First-principles data

* Mg₃La (space group P6₃/mmc): PET-OMat-S (machine-learned potential) average volume per atom 27.4 Å³/atom [experimental value: Mg3La (Fm-3m): volume 26.29 Å³/atom (diffraction)]
* CsAgS₃ (space group C2/c): r2SCAN average volume per atom 28.6 Å³/atom
* ZrTi₆SnSi₃ (space group R3m): OFR2 average volume per atom 16.5 Å³/atom
* ZrTaCSn (space group P3̄m1): r²SCAN+D3(BJ) average volume per atom 16.6 Å³/atom
* Mg₆RhAg₂ (space group P3̄m1): r2SCAN average volume per atom 18.3 Å³/atom
* RuNi₄ (space group I4/m): PET-OMat-S (machine-learned potential) average volume per atom 11.3 Å³/atom
* V5Pt4Ni (space group P4/mmm): r2SCAN average volume per atom 13.6 Å³/atom
* Y₄RhNi (space group C2/c): PET-MAD-S 1.6 (machine-learned potential) average volume per atom 24.9 Å³/atom
* Ca₂ZnO₃ (space group Immm): PBEsol average volume per atom 12.2 Å³/atom
* Mg3CuO4 (space group Pm-3m): PBEsol average volume per atom 9.3 Å³/atom
* MoCo₃Ni₄ (space group I4/mmm): SevenNet-l3i5 (machine-learned potential) average volume per atom 11.3 Å³/atom
* CaHgO2 (space group C2/m): LDA average volume per atom 16.5 Å³/atom